Simulation summary

According to r²SCAN+rVV10, Cs3AuO (space group Pm-3m) has a volume of 37 Å³ per atom. When Cs3AuO (P63/mmc) is measured, the volume is 37.49 Å³/atom (diffraction).

At the r²SCAN+rVV10 level, hexagonal Rb₃Sb (space group P6₃/mmc) shows a volume of 48 Å³ per atom.

At the r2SCAN meta-GGA level, Y₃Pt₂Ge₂Sb (space group Cmcm) shows a volume of 22 Å³ per atom.

At the r²SCAN+rVV10 level, KBr (space group Pm3̄m) shows a volume of 30 Å³ per atom. Experiment gives KBr (Fm-3m) a volume of 35.69 Å³/atom (diffraction).

According to HSE06 hybrid DFT, BiCuO₂ (space group R3̄m) has a volume of 17 Å³ per atom.

According to r2SCAN meta-GGA, YMgPdSn (space group F4̄3m) has a volume of 21 Å³ per atom.

According to DFT (PBEsol), LaHg₂Zn₂ (space group I4/mmm) has a volume of 22 Å³ per atom.

According to r2SCAN meta-GGA, Zr3Cu4Si4 (space group Immm) has a volume of 15 Å³ per atom.

At the r2SCAN meta-GGA level, RaAcPt₂ (space group Pmn2₁) shows a volume of 30 Å³ per atom.

According to r²SCAN+rVV10, CsSiPTe (space group P1̄) has a volume of 35 Å³ per atom.

According to r²SCAN+rVV10, TlBiF4 (space group P21/m) has a volume of 16 Å³ per atom.

According to r2SCAN meta-GGA, LiLaBi2 (space group P4/nmm) has a volume of 29 Å³ per atom.